Calculated properties

With r2SCAN+rVV10, we obtain for NbPtS4 (P2/m) (at 2 GPa) an average DOS within approximately ±0.2 eV of the Fermi level of 0.602 states/eV per atom.

With GGA-PBE, we obtain for rock-salt LiBr (#225) a calculated E<sub>g</sub> of 4.91 eV. When it is measured, the band gap is 7.6 eV.

Calculations on PbSiGe<sub>2</sub> (#156) with GGA-PBE yield a cell volume per atom of 27.6 Å³ per atom.

With rSCAN, we obtain for a 2D sheet of SnCdS<sub>2</sub> (on the lattice of SnCdSe2) an average electron effective mass of 0.39 mₑ.